First-principles data

TaW4MoP6 in P3m1 / PBEsol+DMFT / calculated bandgap energy: 0.0 eV
Sn₄Ni₃ in C2/m, -1.2% uniaxial strain along [100] / HSEsol / calculated bandgap energy: 0.0 eV [experiment: unstrained Sn4Ni3 (C2/m): band gap = 0 eV (metallic, no gap)]
Ti2Cr in I4/mmm, -3% biaxial strain in the (001) plane / LDA (VWN) / calculated bandgap energy: 0.0 eV
copper(I) vanadate (Cu₃VO₄) in P3̄m1 / HSE06+D3(BJ) / calculated bandgap energy: 2.2 eV [experiment: Cu3VO4 (I-42m): optical gap = 1.17 eV (roughly, at an unstated temperature, by diffuse reflectance, on a powder)]
Ag₅Mn in Cmmm / HSE06 / calculated bandgap energy: 0.0 eV
LiFeC2O6 in R-3 / vdW-DF-C09 (remark: not the ground state) / calculated bandgap energy: 0.5 eV
ordered InGaSn₀.₅Ge₀.₅S₃ in Amm2 / LDA / calculated bandgap energy: 0.0 eV
Bi4Ti3O12 in I4/mmm, at 5 GPa / r²SCAN / calculated bandgap energy: 2.2 eV [experiment: Bi4Ti3O12 (phase not stated) at ambient pressure: band gap = 3.1 eV]
PtSnS₄ in I4₁md / HSE06 / calculated bandgap energy: 0.0 eV
BaRbCl₃ in R3̄ / evGW0@r2SCAN / calculated bandgap energy: 8.2 eV
Zn₃Ni₂Ti in P4/mmm / HISS / calculated bandgap energy: 0.0 eV
Ga₄CaO₇ in C2/c, +1.5% shear strain between [100] and [010] / MS-B86bl (remark: doubtful: the cell may not be fully relaxed) / calculated bandgap energy: 3.1 eV
FeNaRb₂Br₆ in Immm, spins 120° spiral / HSE06 / calculated bandgap energy: 2.5 eV
lithium orthotellurate (Li₆TeO₆) in R3̄ / HSE06 / calculated bandgap energy: 5.1 eV
In₃AuSr₄ in Pmm2 / HSE12 / calculated bandgap energy: 0.0 eV
MnCo2Ge in Fm-3m, -1.6% biaxial strain in the (001) plane / BLYP / calculated bandgap energy: 0.0 eV [experiment: unstrained MnCo2Ge (L21 Heusler, Fm-3m): band gap = 0 eV (metallic, no gap)]